Simulation summary

Q: What does HSE06+D3 give for C8H6S2 (space group P21/c)?
A: The average volume per atom is 12.0 Å³/atom.
Measurements on it find a volume of 11.00 Å³/atom (100 K, diffraction).

Q: What does HSE06 give for Zn5MgS4Te2 (space group R3)?
A: The calculated E_gap is 2.44 eV.

Q: What does GGA-PBEsol give for HgCdBeS3 (space group Cm) (remark: doubtful)?
A: The average high-frequency dielectric constant is 7.140 and the directionally averaged long-wavelength refractive index is 2.672.

Task: estimate the SOGGA11 result for GaAlBi2 (space group Pmm2) (remark: doubtful: it includes the strain energy of another functional's geometry).
Answer: formation enthalpy 0.06 eV per atom